orthorhombic CaH₂ was studied in DFT-PBE, where its mean atomic volume equals 11.9 Å³ per atom. Measurements on it find a volume of 12.25 Å³/atom (150 K, diffraction).
Na₄Cu₃Cr₆S₁₂ [P1, no. 1] was studied in r²SCAN+rVV10, where its ΔEf equals -0.96 eV atom⁻¹.
Within DFT (r2SCAN), Li2CuSi [F-43m] is found to have a magnetic moment of 0.00 Bohr magnetons per atom.
Rb₂CaCrF₆ [I4₁md, no. 109] was studied in r²SCAN+U, where its max. atomic moment equals 3.11 μ_B, its μ_0M_s equals 0.28 T and its lowest energy among non-FM spin configurations, referenced to FM equals 7.8 meV per magnetic atom.